{"compound": "tetragonal Bi2CuO6 (bismuth copper oxide)", "space_group": "No. 87", "method": "HSE", "computed band gap [eV]": 1.21}
{"compound": "monoclinic Tl3In(PO4)4", "space_group": "No. 10", "method": "r2SCAN+rVV10", "computed band gap [eV]": 1.70}
{"compound": "trigonal Ge2S3", "space_group": "No. 162", "method": "HSE", "computed band gap [eV]": 3.25}
{"compound": "monoclinic Al4B6O15", "space_group": "No. 4", "method": "HSE", "computed band gap [eV]": 6.76}
{"compound": "orthorhombic ordered InI0.5Br0.5", "space_group": "No. 38", "method": "r2SCAN+rVV10", "computed band gap [eV]": 1.07}
{"compound": "monoclinic ordered Ga0.25Al0.75N", "space_group": "No. 8", "method": "DD-r2SCANH with spin-orbit coupling", "computed band gap [eV]": 5.82, "experiment": "Ga0.25Al0.75N (alloy, wurtzite, P63mc): band gap = 5.25 eV (film, 300 K, deep-UV photoluminescence)"}
{"compound": "tetragonal Y3Si6N11", "space_group": "No. 100", "method": "HSE", "computed band gap [eV]": 4.30}
{"compound": "triclinic Bi3CuGe5MoO18", "space_group": "No. 1", "method": "r2SCANh", "computed band gap [eV]": 1.80}